Crystal  Symmetry  Functional  PBEsol volume at 300 K including vibrational effects [Å³/atom]  experiment
CsLiBrCl  P4/nmm  PBEsol, at 300 K with vibrations  31.49  -
Al3Sb4Zn  P-43m, No. 215  PBEsol, at 300 K with vibrations  28.84  -
HIr3Zr5  P6_3/mcm, No. 193  PBEsol, at 300 K with vibrations  17.00  -
Al2FeZr6  P-62m, No. 189  PBEsol, at 300 K with vibrations  19.67  volume = 20.29 Å³/atom (diffraction)
MoP2  C2/m  PBEsol, at 300 K with vibrations  14.41  -
CdSb2Sn  P-4m2, No. 115  PBEsol, at 300 K with vibrations  34.42  -
NaPd3H  Pm-3m  PBEsol, at 300 K with vibrations  13.17  -
N2SmTh  R-3m, No. 166  PBEsol, at 300 K with vibrations  16.48  -
As3Ca2Pd2Pt2  I-4m2, No. 119  PBEsol, at 300 K with vibrations  19.53  -
Gd2Ni3B6  Cmmm  PBEsol, at 300 K with vibrations  10.54  -
B2C2Sc  Pbam, No. 55  PBEsol, at 300 K with vibrations  9.13  -
Yb3AuHg2Cd3  P-62m  PBEsol, at 300 K with vibrations  23.76  -